Calculated properties

At the GW (G₀W₀@PBE) level, HfSSe in P$\bar{3}$m1 shows a calculated minimum direct band gap of 1.847 eV. At the HSE06 hybrid DFT level, SnSi2O6 in C2 (+3% uniaxial strain along [100], other dimensions held) shows a calculated minimum direct band gap of 5.412 eV. At the HSE06@PBE level, MgZn$_{2}$Se$_{3}$ in P3m1 shows a calculated minimum direct band gap of 2.687 eV. According to GFN1-xTB (tight binding), 2H-WSSe in P6$_{3}$mc has a calculated minimum direct band gap of 2.082 eV. Measurements on WSSe (alloy, P63/mmc) find an optical gap of 1.77 eV (1 layer, micro-photoluminescence peak). According to PBE0, hexagonal GaN has a calculated minimum direct band gap of 3.668 eV. Experiment gives it a band gap of 3.39 eV (bulk). At the HSE06 hybrid DFT level, Sr$_{2}$ScS$_{3}$F in I4mm (at 4.5 GPa) shows a calculated minimum direct band gap of 2.787 eV. At the r2SCAN meta-GGA level, Al$_{4}$As$_{3}$Sb in R3m (at 4 GPa) shows a calculated minimum direct band gap of 1.389 eV. At the HSE06@PBE level, HfZrI$_{8}$ in P2 shows a calculated minimum direct band gap of 2.917 eV. At the DFT (PBE) level, CdS in P3m1 shows a calculated minimum direct band gap of 1.055 eV. When CdS (P63mc) is measured, the band gap is 2.42 eV. According to HSE06 hybrid DFT, Mg3Hg3Zn2Se8 in Cmm2 has a calculated minimum direct band gap of 1.581 eV. According to mBJ, CdZnTe$_{2}$ in R3m (+2.4% shear strain between [1-100] and [0001]) has a calculated minimum direct band gap of 1.908 eV. At the revTPSS level, Sc$_{3}$In$_{2}$N$_{5}$ in I4/mmm (-3% biaxial strain in the (001) plane) shows a calculated minimum direct band gap of 0.302 eV. According to HSE06@PBE, 14H-SiC in P3m1 has a calculated minimum direct band gap of 3.988 eV. When SiC (cubic, F-43m) is measured, the smallest direct gap is 6.0 eV (300 K). At the r2SCAN meta-GGA level, Ca2AsCl in P3m1 shows a calculated minimum direct band gap of 2.139 eV. According to DFT (PBE), Pb$_{2}$SnHfO$_{6}$ in P4mm has a calculated minimum direct band gap of 2.665 eV. According to DFT (PBE), Rb3NbO8 in I-42m has a calculated minimum direct band gap of 2.965 eV.